Computed values

In3GaSb4 in I-42m by r2SCAN+rVV10 → average volume per atom 33.0 Å³/atom
pseudobrookite Fe2TiO5 by r2SCAN+U → average volume per atom 11.5 Å³/atom [observed: volume 11.32 Å³/atom (diffraction)]
SmAuSn in P63mc by DFT-r2SCAN → average volume per atom 24.3 Å³/atom
Rh13Pt3 in Amm2 by DFT-r2SCAN → average volume per atom 14.0 Å³/atom
CuInTeS in Cc by DFT-r2SCAN → average volume per atom 25.4 Å³/atom
YNi2Al3 in P6/mmm by DFT-r2SCAN → average volume per atom 15.7 Å³/atom
U2Ga3Al in P63/mmc by DFT-r2SCAN → average volume per atom 19.1 Å³/atom
AcHg2O in P21/m by DFT-r2SCAN → average volume per atom 24.9 Å³/atom
Cu2BeSiTe4 in I-4 by HSEsol → average volume per atom 24.4 Å³/atom
AgGa5Se8 in P-42m by DFT-r2SCAN → average volume per atom 25.1 Å³/atom
Na2MgSnS4 in I-4 by DFT-r2SCAN → average volume per atom 25.6 Å³/atom
MoB3 in R-3m by DFT-r2SCAN → average volume per atom 9.2 Å³/atom
RuAsTe in P21/c by DFT-r2SCAN → average volume per atom 19.9 Å³/atom
Hf3CBi in Cmcm by r2SCAN+rVV10 → average volume per atom 18.6 Å³/atom
Sc2RhGa in Fm-3m by DFT-r2SCAN → average volume per atom 17.7 Å³/atom
K2Al2Sb2O7 in P-3m1 by DFT-HSE06 → average volume per atom 17.4 Å³/atom [observed: volume 17.00 Å³/atom (293 K, diffraction)]
TiNb3B8 in P6/mmm by DFT-r2SCAN → average volume per atom 9.1 Å³/atom
Cu3TiTe4 in P-43m by DFT-PBEsol → average volume per atom 24.4 Å³/atom
LaPd3Se4 in Pm-3n by r2SCAN+rVV10 → average volume per atom 21.9 Å³/atom
Fe3AlH in Pm-3m by DFT-r2SCAN → average volume per atom 10.2 Å³/atom
CaGe4O9 in C2 by r2SCAN+rVV10 → average volume per atom 12.0 Å³/atom
LaPO4 in P21/c by DFT-r2SCAN → average volume per atom 12.8 Å³/atom [observed: volume 12.79 Å³/atom (diffraction)]
Ba2YInSe5 in Cmc21 by DFT-HSE06 → average volume per atom 30.4 Å³/atom [observed: volume 29.37 Å³/atom (153 K, diffraction)]
HfTaB4 in P6/mmm by DFT-r2SCAN → average volume per atom 9.5 Å³/atom
LuMn6AlGe5 in P-6m2 by DFT-r2SCAN → average volume per atom 15.0 Å³/atom
LuCu4Al8 in I4/mmm by DFT-r2SCAN → average volume per atom 14.8 Å³/atom
Ca2AlO3Br in P4/nmm by DFT-r2SCAN → average volume per atom 14.9 Å³/atom
Ba3FeNb2O9 in C2/m by r2SCAN+U → average volume per atom 13.9 Å³/atom
Zn2TeO5 in P21 by DFT-r2SCAN → average volume per atom 11.5 Å³/atom
MnInBr3 in Pnma by r2SCAN+U+rVV10 → average volume per atom 28.3 Å³/atom
Dy6NpO12 in R-3 by DFT-r2SCAN → average volume per atom 13.9 Å³/atom
AlB2-type YB2 in P6/mmm by DFT-r2SCAN → average volume per atom 12.2 Å³/atom [observed: volume 11.98 Å³/atom (diffraction)]